PBEsol, at 300 K with vibrations run on AgBS2 [I-42d] finished: vibrationally corrected PBEsol equilibrium volume at 300 K = 15.84 A^3/atom
PBEsol, at 300 K with vibrations run on GdAcO3 [Pnma] finished: vibrationally corrected PBEsol equilibrium volume at 300 K = 16.27 A^3/atom
PBEsol, at 300 K with vibrations run on NaAlS₂ [R-3m] finished: vibrationally corrected PBEsol equilibrium volume at 300 K = 18.07 A^3/atom
PBEsol, at 300 K with vibrations run on beta-diantimony tetroxide [C2/c] finished: vibrationally corrected PBEsol equilibrium volume at 300 K = 12.98 A^3/atom [observed: volume 12.66 Å³/atom (diffraction)]
PBEsol, at 300 K with vibrations run on RhCd [Pm-3m] finished: vibrationally corrected PBEsol equilibrium volume at 300 K = 16.12 A^3/atom
PBEsol, at 300 K with vibrations run on KOH·2H₂O [P4mm] finished: vibrationally corrected PBEsol equilibrium volume at 300 K = 9.50 A^3/atom
PBEsol, at 300 K with vibrations run on LuIr₂B₂ [Fddd] finished: vibrationally corrected PBEsol equilibrium volume at 300 K = 14.18 A^3/atom
PBEsol, at 300 K with vibrations run on layered perovskite K₂MgF₄ finished: vibrationally corrected PBEsol equilibrium volume at 300 K = 15.20 A^3/atom